Calculated properties

tetragonal NiAl2O4 in I41/amd, no. 141, Au_Al center, 1 in 8 by GGA-PBEsol => lattice parameter a 5.714 Å, c lattice constant 8.327 Å, average distance from the dopant site to its 6 nearest neighbors 2.185 Å, per-atom volume change ΔV/V0 3.345 %
hexagonal VCoSi in P63mc, no. 186, W_V center, 1 in 12 by r²SCAN => lattice parameter a 3.863 Å, c lattice constant 5.663 Å, average distance from the dopant site to its 14 nearest neighbors 2.700 Å, per-atom volume change ΔV/V0 0.432 %
tetragonal Hf3Ge2 in P4/mbm, no. 127, Ta_Hf center (6-fold site), 8.33% Ta by r²SCAN => lattice parameter a 7.098 Å, c lattice constant 3.673 Å, average distance from the dopant site to its 6 nearest neighbors 2.759 Å, per-atom volume change ΔV/V0 -1.300 %
UO2Br in Cmcm by rVV10 => lattice parameter a 4.169 Å, unit-cell edge length b 20.17 Å, c lattice constant 4.023 Å, density 6.869 g/cc, mean NN distance 2.335 Å, avg. interlayer spacing 10.09 Å [experimental value: a = 4.106, b = 20.2, c = 3.98 Å (diffraction, on the paper's own axes)]
wolframite-type GaTaO4, Zr_Ga center, 25% Zr by r²SCAN => lattice parameter a 4.658 Å, unit-cell edge length b 5.626 Å, c lattice constant 5.049 Å, average distance from the dopant site to its 6 nearest neighbors 2.090 Å, per-atom volume change ΔV/V0 4.031 %
trigonal InGa2PSb2 in P3m1, no. 156, Cd_Ga center (site 1 of 4), 1 in 12 by r²SCAN => lattice parameter a 4.255 Å, c lattice constant 21.45 Å, average distance from the dopant site to its 4 nearest neighbors 2.679 Å, per-atom volume change ΔV/V0 0.341 %
Cu, Ta_Cu center, 1 in 27 by r²SCAN => lattice parameter a 3.608 Å, average distance from the dopant site to its 12 nearest neighbors 2.586 Å, per-atom volume change ΔV/V0 2.809 %
trigonal HfCo6Ge4Si2 in P312, no. 149 by r²SCAN => lattice parameter a 4.958 Å, c lattice constant 7.594 Å
SrPtAl2 in R-3m by r²SCAN => lattice parameter a 4.324 Å, c lattice constant 17.07 Å
triclinic TaNb3Mo in P-1, no. 2, Bi_Ta center, 1 in 6 by r²SCAN => lattice parameter a 5.470 Å, unit-cell edge length b 5.442 Å, c lattice constant 6.515 Å, average distance from the dopant site to its 14 nearest neighbors 3.079 Å, per-atom volume change ΔV/V0 1.141 %
tetragonal Y3Pd2 in P4/mbm, no. 127 by r²SCAN => lattice parameter a 7.733 Å, c lattice constant 4.031 Å
rhombohedral Fe3Ir in R-3m, no. 166 by GGA-PBEsol => lattice parameter a 8.151 Å, c lattice constant 2.566 Å, density 12.14 g/cc, mean NN distance 2.504 Å, min. internuclear distance 2.504 Å
monoclinic Pd2Au8Ag in C2/m, no. 12 by r²SCAN => lattice parameter a 14.66 Å, unit-cell edge length b 4.096 Å, c lattice constant 6.480 Å, density 16.82 g/cc, mean NN distance 2.852 Å, β (conventional cell) 105.8 °
hexagonal SrAl in P63/mmc, no. 194 by GGA-PBEsol => lattice parameter a 4.466 Å, c lattice constant 16.57 Å, density 2.660 g/cc, mean NN distance 3.001 Å, min. internuclear distance 2.578 Å [experimental value: SrAl (phase not stated): density = 2.782 g/cm³ (X-ray density)]
Heusler FeCo2Ge in Fm-3m, Zn substituting for Fe, 1 in 8 by r²SCAN => lattice parameter a 5.694 Å, average distance from the dopant site to its 8 nearest neighbors 2.510 Å, per-atom volume change ΔV/V0 -0.491 %
tetragonal InGaAl2N4 in P-42c, no. 112, C_N center, 1 in 16 by r²SCAN => lattice parameter a 4.573 Å, c lattice constant 9.103 Å, average distance from the dopant site to its 4 nearest neighbors 2.035 Å, per-atom volume change ΔV/V0 0.960 %